Calculations on alpha-SnS (Pnma) with LC-ωPBE yield a calculated band gap of 5.37 eV. Experimentally, it has a band gap of 1.01 eV (powder, diffuse reflectance spectroscopy).
Calculations on WTaCr2N4 (P3, #143) with PET-OMat-S (machine-learned potential) yield a shear modulus (Hill average) of 46.18 GPa, a Young's modulus (Hill average) of 127.9 GPa, a highest zone-centre vibration of the computed cell of 700.7 cm⁻¹, an energy relative to the P3m1 order of -0.585 meV/atom, a Poisson's ratio (Hill average) of 0.384 and a longitudinal speed of sound in a polycrystal of 5.093 km/s.
With PET-OMat-S (machine-learned potential), we obtain for Cr2W3 (P4/mmm, #123) a lowest optical phonon at the zone centre (negative if imaginary) of 54.93 cm⁻¹.
With MS2, we obtain for thallium hexachlorostannate (Fm-3m, #225) (+1.5% biaxial strain in the (001) plane) (remark: doubtful) a hole mass (harmonic mean over directions) of 1.630 m_e.
Calculations on AlScY2N4 (C2/m, #12) with r2SCAN meta-GGA yield a bulk modulus of 189 GPa.
With EV93, we obtain for Ba2SbBr (R-3m) a mean electronic relative permittivity of 5.737 and a long-wavelength refractive index (mean over directions) of 2.395.
With DFT (PBEsol), we obtain for Hg2Cd4SeTe5 (Cm, #8) (at 2 GPa) (remark: doubtful: the gap is so narrow that the bands may be crossed or inverted) a calculated smallest direct gap of 0.122 eV.
Calculations on FeRe3 (P63/mmc, #194) with DFT (PBEsol) yield a density of states within about 0.2 eV of the Fermi level of 1.007 states/eV per atom and a spin polarisation near the Fermi level of 0.72 %.
With SevenNet-l3i5+D3(BJ) (machine-learned potential), we obtain for Cs2KSnOF5 (I4mm) an elastic constant C44 of 12.79 GPa, a Poisson's ratio (Hill average) of 0.277, a longitudinal speed of sound in a polycrystal of 3.372 km/s, a transverse speed of sound in a polycrystal of 1.873 km/s and an elastic Debye temperature of 228.7 K.
With optB88-vdW, we obtain for Hg3Ir4Si (I4/mmm, #139) a volume of 16.7 Å³ per atom.
With DFT (PBEsol), we obtain for 9R-zinc sulfide (R3m, #160) a shear modulus (Hill average) of 34.32 GPa, a Young's modulus (Hill average) of 89.89 GPa, an elastic constant C11 of 127.9 GPa, an elastic constant C12 of 59.56 GPa and an elastic constant C13 of 46.42 GPa. Experimentally, ZnS (cubic, F-43m) has a shear modulus of 33 GPa (polycrystal, 293 K, isotropic average from single-crystal data). Experimentally, ZnS (phase not stated) has a Young's modulus of 75 GPa (single crystal).
With MACE-MPA-0 (machine-learned potential), we obtain for Zn4CdMgO6 (Cm, #8) a volume of 13.0 Å³ per atom.
Calculations on Ag2InGa4 (C2/m) with DFT (PBEsol) yield a lattice constant a of 9.493 Å, a lattice constant b of 5.478 Å, a lattice constant c of 5.627 Å, a density of 7.629 g/cm³, a mean distance to the nearest neighbour of 2.677 Å and a β of the conventional cell of 114.9 °.
With r2SCAN meta-GGA, we obtain for RuRbO3 (R-3m, #166) a density of 5.099 g/cm³, a mean distance to the nearest neighbour of 2.143 Å, a lattice constant a of 5.401 Å, a lattice constant c of 18.14 Å and a mean distance from the Rb site to its 6 nearest neighbours of 2.917 Å.
Calculations on Pd8Fe (I4/mmm, #139) with PBEsol+DMFT yield a largest lasting moment of a d shell in the paramagnet of 3.117 μB and a largest instantaneous moment of a d shell of 3.210 μB.
Calculations on Ni3Pt4Cr (I4/mmm, #139) (-3.6% uniaxial strain along [001]) with r2SCAN meta-GGA yield a calculated band gap of 0.00 eV.
Calculations on Ni3Co3FeMn (Cccm, #66) with vdW-DF2 yield a density of states within about 0.4 eV of the Fermi level of 1.290 states/eV per atom, a spin polarisation near the Fermi level of -24.05 %, a largest spin moment on one atom of 3.073 μB and an energy relative to the C2/m order of 1.510 meV/atom.
With DFT (PBEsol), we obtain for AgZnBi (C2/m) (-1.2% biaxial strain in the (010) plane) a volume of 21.5 Å³ per atom.
Calculations on Al2Cu3W (P63/mmc, #194) with EAM (force field) (remark: doubtful: it relaxed to a cell whose proportions differ from the given one's by over 8%) yield a volume of 14.4 Å³ per atom.
Calculations on BiSc3Te2 (Immm, #71) with DFT-LDA (remark: doubtful: it includes the strain energy of another functional's geometry) yield a formation energy of -1.05 eV per atom.
With DFT-LDA, we obtain for CS2 (Pbcn) (at 2 GPa) a volume of 19.4 Å³ per atom.
With rev-vdW-DF2, we obtain for tin monoxide (Pnma, #62) a volume of 19.2 Å³ per atom. In experiments on SnO (P4/nmm), the volume is 18.13 Å³/atom (296 K, diffraction).
Calculations on ordered Ga0.8Al0.2P (R3m, #160) with r2SCAN meta-GGA yield a hole mass (harmonic mean over directions) of 0.252 m_e.
With r2SCAN meta-GGA, we obtain for Cd2Si2PAs3 (P1, #1) (P1 order with 58% unlike pairs) a volume of 23.6 Å³ per atom.